{"formula": "AgSn", "sg": "P63/mmc", "xc": "LDA", "average volume per atom [Å^3/atom]": 22}
{"formula": "Mg4Pb3S6Se", "sg": "R3m, rhombohedral", "xc": "HSE06", "average volume per atom [Å^3/atom]": 28}
{"formula": "CrS", "sg": "P63/mmc, hexagonal", "xc": "SevenNet-0 (machine-learned potential)", "remark": "not the ground state", "average volume per atom [Å^3/atom]": 15, "experimental value": "volume 14.81 Å³/atom (diffraction)"}
{"formula": "LiMgPtPb", "sg": "F-43m", "xc": "rMS-RPBEl", "average volume per atom [Å^3/atom]": 18}
{"formula": "BaCaAl4O8", "sg": "Pm, monoclinic", "case": "-1.5% biaxial strain in the (100) plane", "xc": "PBEsol", "average volume per atom [Å^3/atom]": 11}
{"formula": "NbP2", "sg": "C2/m", "case": "-1% biaxial strain in the (010) plane", "xc": "PBEsol", "average volume per atom [Å^3/atom]": 15}
{"formula": "CsVN2", "sg": "Fd-3m, cubic", "xc": "PBEsol", "average volume per atom [Å^3/atom]": 18}
{"formula": "W3GaC2", "sg": "P63/mmc", "case": "at 8 GPa", "xc": "r²SCAN", "average volume per atom [Å^3/atom]": 12}
{"formula": "Pb7SnSe8", "sg": "Fm-3m, cubic", "case": "-0.5% biaxial strain in the (001) plane", "xc": "HSE06", "average volume per atom [Å^3/atom]": 29}
{"formula": "rutile PbO2", "case": "+1% biaxial strain in the (110) plane", "xc": "PBEsol", "average volume per atom [Å^3/atom]": 14, "experimental value": "unstrained PbO2 (P42/mnm): volume 13.88 Å³/atom (diffraction)"}
{"formula": "C13H6F4O4Te", "sg": "P212121, orthorhombic", "xc": "rVV10", "average volume per atom [Å^3/atom]": 11}
{"formula": "rutile-type RuO2", "xc": "AM05", "average volume per atom [Å^3/atom]": 10, "experimental value": "volume 10.45 Å³/atom (diffraction)"}
{"formula": "Zr4Ta2SiC4", "sg": "C2/m, monoclinic", "xc": "SevenNet-l3i5 (machine-learned potential)", "average volume per atom [Å^3/atom]": 15}
{"formula": "TiNi3SiGe", "sg": "P-6m2, hexagonal", "xc": "r²SCAN", "average volume per atom [Å^3/atom]": 12}
{"formula": "Nd2CuO4", "sg": "I4/mmm, tetragonal", "xc": "PBEsol", "average volume per atom [Å^3/atom]": 13, "experimental value": "volume 13.53 Å³/atom (diffraction)"}
{"formula": "Fe7Co5PtNi", "sg": "P4mm", "xc": "PBEsol", "average volume per atom [Å^3/atom]": 11}